Calculated properties

crystal & symmetry & system & theory & remark & result & experiment \\
\hline
Ge9Si7 & No. 8 & - & r2SCAN & - & ρ 4.107 g cm⁻³; average distance from each atom to its closest neighbor 2.395 Å; lattice parameter along the a axis 7.864 Å; cell length b 7.863 Å; cell parameter along the c axis 11.12 Å; angle between the a and c axes of the conventional cell 90.01 deg & - \\
Ga5P3As2 & No. 160 & uniaxial [0001] strain of +1%, laterally clamped & CHGNet 0.3.0 (machine-learned potential) & - & E_strain 0.570 meV per atom; uniaxial stress σ (positive in tension) 0.807 GPa & - \\
TiWN & P31m & - & r2SCAN & doubtful: it includes the strain energy of another functional's geometry & E_f -0.9 eV atom⁻¹ & - \\
Y6InAlN8 & No. 12 & -0.75% axial strain in the [100] direction & PBEsol & - & volume 13 Å³/atom & - \\
TaNb3N4 & No. 44 & (001) biaxial strain, ε = -1.2% & PBEsol & - & average DOS within approximately ±0.2 eV of the Fermi level 0.195 states/eV per atom; E_strain 7.112 meV per atom; mean in-plane normal stress in the tension-positive convention -8.985 GPa & - \\
Rh4NiGa2Sb & No. 55 & - & PBE & - & E_f -0.4 eV atom⁻¹ & - \\
SiGe & P-6m2 & -0.5% biaxial strain in the (10-10) plane & r2SCAN & - & E_strain 0.754 meV per atom; mean in-plane normal stress in the tension-positive convention -1.044 GPa & - \\
TeMoO6 & No. 99 & at the lattice parameters of WMoO6 & PBE+U & - & theoretical smallest direct gap 1.224 eV & - \\
BiMnO3 & R3 & - & PBE & not the ground state & volume 13 Å³/atom & - \\
Cs3BiSbBr9 & P3m1 & - & AM05 & - & directional harmonic mean hole mass ⟨1/m_h*⟩⁻¹ 1.036 m₀ & - \\
Hf2ZrVSe8 & No. 164 & - & rVV10 & - & total magnetic moment per atom 0.1 μB per atom & - \\
CuPt7 & No. 225 & +0.5% axial strain in the [110] direction & PET-OMAD-S (machine-learned potential) & - & volume 15 Å³/atom & unstrained CuPt7 (Fm-3m): volume = 14.77 Å³/atom (diffraction) \\
Sc2In & No. 194 & (10-10) biaxial strain, ε = -1.2% & PBEsol & - & volume 22 Å³/atom & - \\
Tl2Te5 & No. 87 & - & PBEsol & - & lowest ω_opt(Γ) (< 0 if imaginary) 13.23 cm-1 & - \\
LiLaV2O7 & I-4m2 & - & PBEsol & doubtful: the gap is so narrow that the bands may be inverted & directional harmonic mean hole mass ⟨1/m_h*⟩⁻¹ 1.335 m₀ & - \\
HfZrNb2S8 & No. 12 & - & PBEsol & - & average DOS within approximately ±0.4 eV of the Fermi level 0.389 states/eV per atom & - \\
HfZrNb2O8 & No. 115 & - & SevenNet-0 (machine-learned potential) & - & Voigt–Reuss–Hill shear modulus 40.88 GPa; VRH-averaged elastic modulus E 112.1 GPa; c11 264.4 GPa; c12 189.3 GPa; c13 66.20 GPa; c33 196.3 GPa & - \\
Bi2O3 & P-3m1 & - & GW (G0W0@PBE) & - & theoretical band gap 1.4 eV & Bi2O3 (tetragonal): band gap = 2.78 eV \\
HfSi3C2Ge2 & No. 156 & P = 12 GPa & SCAN & - & average DOS within approximately ±0.2 eV of the Fermi level 0.237 states/eV per atom & - \\
GaAl6N7 & No. 160 & (0001) biaxial strain, ε = +0.5% & PBEsol & - & effective mass of electrons 0.38 m₀ & - \\
Zn3Hg3Se2Te4 & No. 156 & - & PET-MAD-S 1.6 (machine-learned potential) & - & B_0 45 GPa & - \\
Pb3SnSe4 & No. 123 & +2.4% axial strain in the [110] direction & GFN1-xTB (tight binding) & - & E_strain 12.22 meV per atom; uniaxial stress σ (positive in tension) 6.263 GPa & - \\
zinc-blende gallium nitride & No. 216 & (001) biaxial strain, ε = +2.4% & Stillinger-Weber (force field) & - & E_strain 13.06 meV per atom; mean in-plane normal stress in the tension-positive convention 7.440 GPa & - \\
InSbSTe2 & - & sheet, on the lattice of BiSbSTe2 & LDA & doubtful & CBM depth below vacuum 5.5 eV & - \\
rock-salt YSb & Fm-3m & at 4 GPa & LAK & - & average DOS within approximately ±0.2 eV of the Fermi level 0.116 states/eV per atom & - \\
ScBN2 & No. 156 & at the lattice parameters of AlBN2 & PBEsol & - & lowest ω_opt(Γ) (< 0 if imaginary) 193.8 cm-1; direction-averaged optical dielectric constant 8.586 & - \\
Mo5CrN6 & No. 12 & (001) biaxial strain, ε = -2% & PBEsol & - & maximum first-shell Mo–neighbour separation r_max 2.177 Å; lattice strain perpendicular to the (001) planes 1.125 % & - \\
L10 NiFe & No. 123 & - & PBEsol & - & average DOS within approximately ±0.2 eV of the Fermi level 0.640 states/eV per atom; avg. Fermi velocity v_F 4.585 10⁵ m/s; near-E_F spin polarization -30.37 %; highest spin moment of any atom 2.533 μB & Fe0.5Ni0.5 (alloy, Fm-3m): ordered moment = 2.6 μB (for Fe, neutron diffraction and magnetometry) \\
BiTaSe4 & - & free-standing 2D crystal, -0.5% in-plane uniaxial strain perpendicular to the shortest lattice vector & MS2 & - & WF 5.6 eV & - \\
CrOBr (chromium oxybromide) & - & free-standing 2D crystal, both in-plane lattice constants changed by -1.5% & PBEsol & - & effective mass of electrons 0.88 m₀ & - \\
Zr2TiN3 & P-3m1 & -0.5% biaxial strain in the (0001) plane & PBEsol & - & volume 11 Å³/atom & - \\
GaS (gallium(II) sulfide) & No. 216 & - & PBE+D3(BJ) & - & E_f -0.3 eV atom⁻¹ & GaS (P63/mmc): formation enthalpy = -50 kcal/mol (298 K) \\